Calculated properties

1. gold dioxide (#225): PBE (remark: doubtful: it includes the strain energy of another functional's geometry) energy relative to the Fd3̄m phase 202.3 meV per atom
2. Pt2SSe3 (P-3m1), P-3m1 order with 25% unlike pairs: MACE-MPA-0 (machine-learned potential) (remark: doubtful: it includes the strain energy of another functional's geometry) formation energy from the elements -0.32 eV atom⁻¹
3. cubic zinc sulfide, -2.4% biaxial strain in the (001) plane: LDA ΔE vs. the undeformed cell 7.187 meV per atom, average in-plane stress (tensile positive) -2.633 GPa
4. cubic SrTiO3 (Pm-3m), -1% biaxial strain in the (001) plane: rigid-ion Morse (force field) atomic volume 12.0 Å³/atom [experiment: unstrained SrTiO3 (Pm-3m): volume = 11.91 Å³/atom (diffraction)]
5. Ca2SeSO6 (Pmn21), +2.4% biaxial strain in the (001) plane: PBE lattice parameter a 8.653 Å, lattice constant b 6.815 Å, cell length c 5.064 Å, D_calc 3.194 g/cm^3, mean NN distance 1.786 Å, shortest bond length from Se to its first coordination sphere 1.720 Å
6. zirconium diiodide, nanosheet: PBEsol formation energy from the elements -1.15 eV atom⁻¹
7. TaW (#221): PBEsol (remark: doubtful: it includes the strain energy of another functional's geometry) formation energy from the elements -0.09 eV atom⁻¹
8. BiOBr (Pnma): r2SCAN+D4 theoretical minimum direct energy gap 3.304 eV [experiment: BiOBr (P4/nmm): smallest direct gap = 3.0 eV (293 K, optical absorption)]
9. YSc6N7 (C2/m), +2% biaxial strain in the (010) plane: PBEsol ΔE vs. the undeformed cell 12.67 meV per atom, average in-plane stress (tensile positive) 8.658 GPa
10. WZ aluminum arsenide: GW (G₀W₀@PBE) theoretical electronic band gap 2.40 eV [experiment: AlAs (F-43m): band gap = 2.16 eV]
11. Ge5SiN8 (F-43m), +1.5% uniaxial strain along [001], other dimensions held: LDA hole effective mass (harmonic mean over directions) 0.714 m_0
12. W3MoTe8 (P-6m2): r2SCAN (remark: doubtful) hole effective mass (harmonic mean over directions) 0.506 m_0
13. body-centered cubic titanium: AM05 density of states N(E) averaged over approximately E_F ± 0.2 eV 2.205 states/eV per atom, average Fermi velocity 3.093 10⁵ m/s
14. sodium lanthanum titanate (#121), at 8 GPa: PBEsol atomic volume 10.9 Å³/atom
15. CuPt-ordered In₀.₅Ga₀.₅As (#160), -1% biaxial strain in the (0001) plane: PET-OMAD-S (machine-learned potential) lowest zone-center optical phonon frequency (negative if imaginary) 41.08 cm^-1
16. silver chromium disulfide (#160), +2% biaxial strain in the (0001) plane, other dimensions held: PBEsol magnetic moment 0.75 μ_B/atom